First-principles data

Bi4OSe4Te (space group Cm)
functional: PBE+D3(BJ)
V/N: 28 Å³ per atom

Mo2WNb (space group P2/m), ε_biax = -1% in the (001) plane
functional: PBE
a-axis lattice constant: 2.744 Å
lattice constant b: 4.462 Å
unit cell dimension c: 5.368 Å
density: 12.00 g/cc
⟨d_NN⟩: 2.741 Å
minimum first-shell distance around Nb: 2.744 Å

GdK3O3 (space group C2/m)
functional: PBE+U
maximum site-projected spin moment: 6.850 μ_B

HgPb2H6 (space group I4/mmm)
functional: r2SCAN
Fermi-level density of states: 0.119 states/eV per atom

trigonal tellurium
functional: PBE+D3(BJ)
remark: without LO-TO splitting
highest-frequency Γ mode without LO–TO splitting: 126 cm-1
measured: highest zone-centre phonon = 141.1 cm⁻¹ (hexagonal (trigonal) tellurium, Raman)

La4LuSc3O12 (space group P-1)
functional: PBEsol
hole effective mass m_h* harmonically averaged over directions: 1.097 m₀

CoRh (space group Imma)
functional: PBEsol
E_f: 0.1 eV/atom

Ti3CuAl2 (space group P2/m), -1% biaxial strain in the (001) plane
functional: MACE-MPA-0 (machine-learned potential)
V/N: 15 Å³ per atom

Al3Cd5 (space group Amm2), ε_biax = -0.5% in the (001) plane
functional: PBEsol
near-Fermi-level density of states (DOS, window half-width ≈ 0.2 eV): 0.360 states/eV per atom
E_strained − E_unstrained: 0.514 meV/atom
⟨σ_∥⟩ (tension positive): -0.682 GPa

Pt6Zr5Hf5 (space group Amm2), ε_biax = +1% in the (001) plane
functional: r2SCAN
calculated E_g: 0.0 eV

AlGaPSb (space group Pmm2)
functional: PBE
arithmetic mean of the Voigt and Reuss shear moduli: 36.49 GPa
modulus of elasticity (Hill average): 90.96 GPa

SnTiSr2O6 (space group P4/mmm)
functional: PBE
E_f: -2.6 eV/atom

NaAuRe2O8 (space group I-4)
functional: LDA+U
conduction-band effective mass: 0.68 m₀

MgKP (space group P4/nmm), ε_biax = -4.5% in the (110) plane
functional: r2SCAN
lowest zone-center optical phonon frequency (negative if imaginary): 101.7 cm-1
one-third of the trace of the high-frequency dielectric tensor: 5.340
long-wavelength refractive index n_∞ averaged over polarisation directions: 2.311

CrMoN3F3 (space group Cm)
functional: PBEsol
net magnetic moment μ: 0.1 μB/atom

ZrSnPt2S8 (space group C2/m)
functional: PET-OMat-S (machine-learned potential)
V/N: 22 Å³ per atom

Ni2CoSi6 (space group I4/mmm)
functional: LDA
near-Fermi-level density of states (DOS, window half-width ≈ 0.4 eV): 0.160 states/eV per atom

NiScAs (space group F-43m)
functional: LDA
B_0: 141 GPa

CoCrSeTe, two-dimensional structure
functional: PBE
remark: doubtful
⟨d_NN⟩: 2.430 Å
z_max − z_min of the atomic positions: 3.055 Å
a-axis lattice constant: 3.852 Å
lattice constant b: 3.936 Å
mean bond length between the Cr site and its 8 nearest neighbours: 2.617 Å

GaInCuO4 (space group R3m)
functional: r2SCAN
near-Fermi-level density of states (DOS, window half-width ≈ 0.2 eV): 0.151 states/eV per atom
electron spin polarization in an energy window around E_F: -94.15 %
maximum site-projected spin moment: 0.690 μ_B

CuAu-ordered Ga2SbAs (space group P-4m2)
functional: PBEsol
density: 5.456 g/cc
⟨d_NN⟩: 2.523 Å
a-axis lattice constant: 4.166 Å
unit cell dimension c: 5.894 Å
mean bond length between the Sb site and its 4 nearest neighbours: 2.612 Å

beta-tin Si (space group I41/amd), +2.4% uniaxial strain along [110]
functional: PBEsol
V/N: 15 Å³ per atom
measured: unstrained Si (Fd-3m): volume = 20.02 Å³/atom (diffraction)

SnZnTi2 (space group Pmmm), 4.5 GPa
functional: r2SCAN+rVV10
calculated E_g: 0.0 eV

TiHfGe2O8 (space group I-42m)
functional: MACE-MPA-0 (machine-learned potential)
V/N: 11 Å³ per atom